Calculated properties

LDA run on FeRu [Pm-3m, No. 221] (remark: not the ground state) finished: magnetic moment per atom = 1.29 μ_B/atom
LDA run on CoPt2Ni [Pmmm, No. 47] finished: magnetic moment per atom = 0.74 μ_B/atom
r²SCAN run on FeBiGaO4 [Imma, No. 74] finished: magnetic moment per atom = 0.00 μ_B/atom
r²SCAN run on CoAgSnSb [Pmn21] finished: magnetic moment per atom = 0.25 μ_B/atom
GGA-PBEsol run on LaSb2FeO6 [R3, No. 146], under 2.5 GPa pressure finished: magnetic moment per atom = 0.50 μ_B/atom
GGA-PBE run on Mn2FeGe [Ama2, No. 40] finished: magnetic moment per atom = 1.24 μ_B/atom
GGA-PBE run on BaSrRu2O6 [Imm2], +2.4% biaxial strain in the (001) plane, other dimensions held finished: magnetic moment per atom = 0.39 μ_B/atom
optB86b-vdW run on PtFe [R-3m] (remark: not the ground state) finished: magnetic moment per atom = 0.00 μ_B/atom; vs experimental value: PtFe (P4/mmm): saturation moment per atom 1.7 μB (magnetization)
r2SCAN+rVV10 run on CoPt2Ni2 [Imm2, No. 44] finished: magnetic moment per atom = 0.84 μ_B/atom
r²SCAN run on chromic iodide, 2D slab finished: magnetic moment per atom = 0.75 μ_B/atom
RPBE run on HfCoNiSi2 [I-4m2, No. 119] finished: magnetic moment per atom = 0.14 μ_B/atom
GGA-PBE run on calcite-type iron(III) borate finished: magnetic moment per atom = 0.00 μ_B/atom
GGA-PBEsol run on Fe2PtNi [Pmmm, No. 47] finished: magnetic moment per atom = 1.60 μ_B/atom
r²SCAN run on TiTa8AlC6 [P-6m2, No. 187], -3% strain applied along the [11-20] axis (remark: doubtful: the cells may differ in a second way, such as a distortion that only some of them made, so their differences needn't come from the stated change) finished: magnetic moment per atom = 0.06 μ_B/atom
GGA-PBE run on FePt2 [P-3m1, No. 164] finished: magnetic moment per atom = 1.23 μ_B/atom
PBE+U run on Mn4V3PbO12 [R-3, No. 148] finished: magnetic moment per atom = 1.05 μ_B/atom